With DD-r2SCANH, we obtain for In7NP6 [I-4m2] a calculated VBM–CBM gap of 1.00 eV. With DFT (LDA), we obtain for GaSeI [C2/m] a volume of 29.7 Å³ per atom. With DFT-r2SCAN, we obtain for NbTa₂MoB₄ (niobium tantalum molybdenum boride) [Amm2] a volume of 11.0 Å³ per atom. With TPSSh, we obtain for Cd2MgS2Te [P3m1] a volume of 28.0 Å³ per atom. Calculations on α-AgGaO₂ (+3% axial strain in the [11̄00] direction) with DFT-HSE06 yield a calculated VBM–CBM gap of 2.01 eV. Experiment gives unstrained AgGaO2 (3-layer polytype, R-3m) a band gap of 2.5 eV (powder, diffuse reflectance). Calculations on linzhiite (FeSi₂) with SG4 yield a calculated VBM–CBM gap of 0.00 eV. Experiment gives FeSi2 (Cmce) a band gap of 0.87 eV (direct, optical absorption). With r2SCAN+rVV10, we obtain for ordered Zn₀.₅Cd₀.₅GeP₁.₅As₀.₅ [P1] a volume of 21.6 Å³ per atom. Calculations on TiO2 [Pna21] with HISS yield a calculated VBM–CBM gap of 5.77 eV. Experimentally, TiO2 (phase not stated) has a band gap of 3.2 eV (bulk). With DFT-PBEsol, we obtain for K3Na3Sb2AsH3 [R3] (remark: doubtful) a static dielectric constant ε0 of 14.0. Calculations on Ba₂InO₃Br [P4/nmm] with DFT-r2SCAN yield a volume of 20.2 Å³ per atom. With DFT-HSE06, we obtain for ordered Mg₀.₅Cd₀.₅SnBi₂ [I4̄] a heat of formation of -0.01 eV/atom. With BEEF-vdW, we obtain for ordered AcLuTe₂.₅S₀.₅ [Cm] (under biaxial strain of -2.4% in the (010) plane) (remark: without LO-TO splitting) a highest optical phonon frequency at Γ of 204 cm^-1. With DFT-HSE06, we obtain for ilmenite-type LiNbO₃ (+2% equibiaxial strain in (112̄0), other strain components zero) a calculated Eg^dir of 5.561 eV, a strain energy of 5.046 meV per atom and an average of the two in-plane principal stresses (tension taken as positive) of 3.470 GPa. In the lab, unstrained LiNbO3 (R3c) shows a smallest direct gap of 4.3 eV (single crystal, 298 K, direct transition). Calculations on BaBiAsO₆ [P312] with MACE-MPA-0 (machine-learned potential) yield a c44 of 27.31 GPa, an isotropic Poisson ratio (VRH) of 0.319, a polycrystalline longitudinal elastic wave velocity vl of 4.610 km/s, a polycrystalline transverse sound velocity of 2.378 km/s and a Debye temperature (elastic) of 313.1 K. With DFT-PBEsol, we obtain for Lu₆As₂PSb₃ [C2/m] a volume of 24.0 Å³ per atom. With DFT-HSE06, we obtain for HfZrC (hafnium zirconium carbide) [P3m1] a compression modulus of 137 GPa. Calculations on Co3Pt6Ni2Pd [P-1] with DFT (LDA) yield a magnetization M of 0.75 μB/atom. With DFT-PBEsol, we obtain for CoTe₅ (cobalt telluride) [P2/m] a volume of 27.3 Å³ per atom. With DFT-PBEsol, we obtain for LiO [P42/mmc] a volume of 10.4 Å³ per atom. Experiment gives LiO (P63/mmc) a volume of 8.47 Å³/atom (diffraction). Calculations on ordered Cd₀.₈Mg₀.₂S [R3m] with DFT-r2SCAN yield a heat of formation of -0.99 eV/atom. With DFT-PBEsol, we obtain for Mn₂SiMoC₄ [P3m1] a volume of 10.8 Å³ per atom. Calculations on LiO₂ (lithium oxide) [Immm] with CHGNet 0.3.0 (machine-learned potential) (remark: doubtful: it relaxed to a cell whose proportions differ from the given one's by over 8%) yield a volume of 10.0 Å³ per atom. In the lab, LiO2 (Fm-3m) shows a volume of 8.59 Å³/atom (diffraction). Calculations on CsMnSe₂ (cesium manganese selenide) [I4̄m2] with vdW-DF-cx (remark: doubtful: it includes the strain energy of another functional's geometry) yield a heat of formation of -0.65 eV/atom. Calculations on the Mg-Zr-Ir-In compound MgZrIrIn [F4̄3m] with optB88-vdW yield a calculated Eg^dir of 1.231 eV.